compound; symmetry; case; method; atomic volume [Å³ per atom]; measured
Rh; R-3m; at p = 3 GPa; GFN1-xTB (tight binding); 14.1; Rh (Fm-3m) at ambient pressure: volume = 13.75 Å³/atom (diffraction)
HfIr2Cu; P4/mmm; -; DFT-LDA; 14.3; -
Al5 As3 Se3; Pmm2; -; SevenNet-0 (machine-learned potential); 24.6; -
Co4 Na1 O8 Y1; F-43m; biaxial ε_∥ = -1%, (001) plane; GGA-PBEsol; 10.3; -
Mg3 O8 P2; Cmce; biaxial ε_∥ = +2%, (001) plane; r²SCAN; 10.0; unstrained Mg3 O8 P2 (P21/c): volume = 10.99 Å³/atom (diffraction)
I1 Mg1 Sb1 Te2; C2/m; -; GGA-PBEsol; 31.7; -
Sn1 Ti3; Pm-3m; -; GGA-PBEsol; 17.4; -
Cl1 Cs2 Cu1 I5 Mn1; Fmm2; parallel (FM) spin order; BEEF-vdW; 42.2; -
Mo2FePt9; P4/mmm; -; PET-OMat-S (machine-learned potential); 15.3; -
L12 FePd3; Pm-3m; -; MEAM (force field); 14.2; -
hexachlorobenzene (C6Cl6); -; -; DFT-LDA; 16.6; -
O3 Sr1 Zr1; R3c; -; MACE-MPA-0 (machine-learned potential); 14.5; O3 Sr1 Zr1 (Pnma): volume = 13.79 Å³/atom (diffraction)
C1 Li4 S1 Sr1; P-6m2; -; r²SCAN; 17.5; -
1T-PtS2; P-3m1; -; SevenNet-0+D3(BJ) (machine-learned potential); 17.4; volume = 18.26 Å³/atom (diffraction)
Cu3IrIn8; Pm-3m; at 3 GPa; HISS; 20.3; -
TeI4; I41/amd; -; HSE06+D3; 44.8; -